r2SCAN+D3(BJ) run on C20H18N4 (P-1, #2) finished: mean atomic volume = 9.3 Å³ per atom; vs experiment: volume 9.66 Å³/atom (110 K, diffraction)
r2SCAN+SOC run on defect pyrochlore PbSnO3, external pressure of 2 GPa finished: mean atomic volume = 14.8 Å³ per atom; vs experiment: PbSnO3 (Fd-3m) at ambient pressure: volume 15.39 Å³/atom (diffraction)
DFT-PBEsol run on Ag4La3SbO4S4 (I4mm, #107) finished: mean atomic volume = 17.6 Å³ per atom
PET-MAD-S 1.6 (machine-learned potential) run on Hf3CdHg2Ga6 (C2/m, #12), external pressure of 6 GPa finished: mean atomic volume = 17.0 Å³ per atom
EAM (force field) run on Ag5Cu3 (P2/m), -0.8% biaxial strain in the (001) plane finished: mean atomic volume = 15.1 Å³ per atom
DFT-PBEsol run on SrLa2PbO6 (R-3, #148) finished: mean atomic volume = 16.6 Å³ per atom
rev-vdW-DF2 run on WOBr4 (I4, #79) finished: mean atomic volume = 26.2 Å³ per atom
DFT-PBEsol run on Ta6Mo (I4/mmm, #139), (110) plane strained biaxially by -4.5% finished: mean atomic volume = 16.6 Å³ per atom
DFT-r2SCAN run on RhGa (P213, #198), (001) plane strained biaxially by +1% finished: mean atomic volume = 14.2 Å³ per atom; vs experiment: unstrained RhGa (Pm-3m): volume 13.55 Å³/atom (diffraction)
N12 run on Nb6GaGe (Pm-3, #200) finished: mean atomic volume = 16.8 Å³ per atom
DFT-r2SCAN run on CaAg2 (P6/mmm) finished: mean atomic volume = 23.5 Å³ per atom; vs experiment: CaAg2 (Imma): volume 23.05 Å³/atom (diffraction)
DFT-PBEsol run on FeGe2 (P4/mmm, #123), NM calculation finished: mean atomic volume = 14.1 Å³ per atom
DFT-r2SCAN run on TiTaO4 (P2/c, #13) finished: mean atomic volume = 11.2 Å³ per atom
r2SCAN+D3(BJ) run on AsFI2 (Cm, #8) finished: mean atomic volume = 32.6 Å³ per atom
DFT (LDA) run on Hg2TeS (P4/mmm) finished: mean atomic volume = 23.6 Å³ per atom
MACE-MPA-0 (machine-learned potential) run on KLaHf2O6 (P4/mmm, #123) finished: mean atomic volume = 14.0 Å³ per atom
DFT-r2SCAN run on PrAg7O12 (Im-3, #204), uniaxial [110] strain of +0.75% finished: mean atomic volume = 12.1 Å³ per atom
SevenNet-0 (machine-learned potential) run on YTaO4 (P-4m2, #115), external pressure of 10 GPa finished: mean atomic volume = 11.0 Å³ per atom; vs experiment: YTaO4 (P2/c) at ambient pressure: volume 12.22 Å³/atom (diffraction)
DFT-r2SCAN run on SrCaAgMg (P21/m, #11) finished: mean atomic volume = 32.1 Å³ per atom
DFT-r2SCAN run on CsRbPdSe2 (C2/m, #12), C2/m-ordered, unlike-pair fraction 36% finished: mean atomic volume = 31.1 Å³ per atom
r2SCAN+D3(BJ) run on Hf2ZrSn2Se10 (P-3m1, #164), (0001) plane strained biaxially by -2% finished: mean atomic volume = 24.9 Å³ per atom
HSE06+D3 run on C2N4O4S3 (C2/c, #15) finished: mean atomic volume = 15.7 Å³ per atom; vs experiment: volume 15.61 Å³/atom (293 K, diffraction)
DFT (LDA) run on ordered Si0.5Sn0.5 (Fm-3m, #225) finished: mean atomic volume = 21.4 Å³ per atom
PET-OMat-S (machine-learned potential) run on SrRu2SiP (I4mm, #107) finished: mean atomic volume = 18.2 Å³ per atom
DFT-PBEsol run on Zn7CuO8 (P4/mmm, #123), (110) plane strained biaxially by +2% finished: mean atomic volume = 9.8 Å³ per atom
OFR2 run on BaTiSn2O6 (P4mm, #99) (remark: doubtful: it relaxed to a cell whose proportions differ from the given one's by over 8%) finished: mean atomic volume = 13.7 Å³ per atom
r2SCAN+D3(BJ) run on Mo2SnSe6 (Cm, #8), (001) plane strained biaxially by -0.8% finished: mean atomic volume = 22.1 Å³ per atom
DFT-r2SCAN run on Cr3B4 (Immm, #71), uniaxial [001] strain of -2.4% finished: mean atomic volume = 7.8 Å³ per atom; vs experiment: unstrained Cr3B4 (Immm): volume 8.20 Å³/atom (diffraction)
HSEsol run on HfMo6P4 (P-6m2), at 6 GPa finished: mean atomic volume = 14.0 Å³ per atom
rev-vdW-DF2 run on B2S2O9 (C2, #5), external pressure of 3 GPa finished: mean atomic volume = 9.9 Å³ per atom
DFT-HSE06 run on HfRhGe (Pnma, #62) finished: mean atomic volume = 16.3 Å³ per atom
PET-OMat-S (machine-learned potential) run on CuTaVO6 (P1, #1) (remark: not the ground state) finished: mean atomic volume = 12.1 Å³ per atom